InAlS3 (R32), Sn substituting for In, 1 in 6; PBEsol (remark: doubtful); net spin magnetic moment per cell 0.001 Bohr magnetons; maximum local spin moment 0.000 Bohr magnetons
NaS₂ (I4̄2d); PBE; lattice parameter a 9.686 Å; unit cell dimension c 11.95 Å; vs measured: a = 9.597, c = 11.789 Å (diffraction)
ScTh₃ (Pm3̄m); r2SCAN (remark: doubtful); density of states within about 0.4 eV of the Fermi energy 1.466 states/eV per atom; mixing energy relative to Th and Sc in the Fm3̄m structure 46.72 meV per atom
ordered Ta₀.₈Nb₀.₂C (C2/m); PBE; density of states within about 0.4 eV of the Fermi energy 0.316 states/eV per atom
(010)-oriented PdPtSi₂ surface (Pmn2₁), 11.1 Å film; MACE-MPA-0 (machine-learned potential); E_surf 1.49 J m-2
GaAlN2 (Pmc21), Mg substituting for Al, 1 in 8; PBE+D3 (remark: doubtful: the moment doesn't fit the electron count, so bands are partly filled on this k-mesh); calculated maximum bandgap in the neighbourhood of the Fermi energy 2.775 eV; calculated energy gap between occupied and unoccupied states 0.000 eV
O₁₀Ta₃V (Pm); PBE+U; calculated maximum bandgap in the neighbourhood of the Fermi energy 1.663 eV; calculated energy gap between occupied and unoccupied states 1.663 eV
FeMnP₂S₆ (C2); rev-vdW-DF2; mean atomic volume 19.0 Å³ per atom
NiAs-type NiTe, under +0.5% of biaxial strain in the (0001) plane; r2SCAN; density of states within about 0.4 eV of the Fermi energy 0.609 states/eV per atom
(010)-oriented Cd₃SSeTe surface (Cm), 8.7 Å film; AM05; conduction band minimum below the vacuum level 3.99 eV
(0001)-oriented 4H-Au surface, 12.0 Å film; PBE; density of states within about 0.2 eV of the Fermi energy 0.303 states/eV per atom
RhPd2, (0001) film, about 14 Å thick ({111} on the underlying cubic axes); r²SCAN+rVV10; density of states within about 0.2 eV of the Fermi energy 1.993 states/eV per atom